{"formula": "TlCdFBr2", "sg": "P21/m", "xc": "r²SCAN+rVV10", "remark": "doubtful", "hole effective mass (harmonic mean over directions) [m0]": 1.387}
{"formula": "Cu2S4SnZn", "sg": "Pmc2_1", "measured": "Cu2S4SnZn (I-4): volume = 20.02 Å³/atom (293 K, diffraction)", "xc": "PBEsol", "average volume per atom [Å³ per atom]": 19.5}
{"formula": "Ag2CdSe4Si", "sg": "I-42m", "case": "Pt dopant on an Ag site, 1 in every 8 substituted", "xc": "PBEsol", "remark": "doubtful", "total spin magnetic moment of the cell [μ_B]": 0.243, "largest atomic spin magnetic moment [μ_B]": 0.090}
{"formula": "CrMnAl2", "sg": "P4mm", "case": "(110) surface, 4.1 Å film", "xc": "HSEsol", "calculated band gap E_g [eV]": 0.00}
{"formula": "GaSb", "sg": "I-4m2", "case": "(100) surface, 13.6 Å film", "measured": "GaSb (F-43m): work function = 4 eV (single crystal, (100) face, p-type)", "xc": "r²SCAN+rVV10", "E_vac − E_F [eV]": 4.44}
{"formula": "AlAs5Ga4", "sg": "Imm2", "xc": "PBEsol", "hole effective mass (harmonic mean over directions) [m0]": 0.100}
{"formula": "AsP5Sr8", "sg": "I-4", "case": "Ca dopant on a Sr site (site 1 of 2), dopant: Ca, 6.25%", "xc": "r2SCAN", "a [angstrom]": 9.276, "lattice parameter c [angstrom]": 9.247, "mean distance between the dopant and its 9 nearest neighbours [angstrom]": 3.322, "relative change in mean atomic volume [%]": -0.946}
{"formula": "PdCuSn4", "sg": "Fmmm", "case": "neutral Pd vacancy, 24-atom cell", "xc": "HSE06", "electronic DOS in a window of about ±0.4 eV centered on the Fermi energy [states/eV per atom]": 0.359}
{"formula": "AsCNbZr", "sg": "P-3m1", "case": "(11-20) surface plane, 8.4 Å thin film", "xc": "HSE12s", "remark": "doubtful: the differences between the cells may be largely numerical noise or rounding", "E_vac − E_F [eV]": 3.95}
{"formula": "BCa3Ir2", "sg": "C2/c", "case": "(100) surface plane, 9.0 Å thin film", "xc": "r2SCAN", "E_vac − E_F [eV]": 3.09}
{"formula": "LiNbO3-type NiO3Ti", "measured": "NiO3Ti (R-3): volume = 10.08 Å³/atom (diffraction)", "xc": "r2SCAN", "remark": "not the ground state", "average volume per atom [Å³ per atom]": 10.0}
{"formula": "InPtSr", "sg": "P-62m", "case": "(10-10) surface plane, 19.7 Å thin film", "xc": "r²SCAN+SOC", "calculated band gap E_g [eV]": 0.00}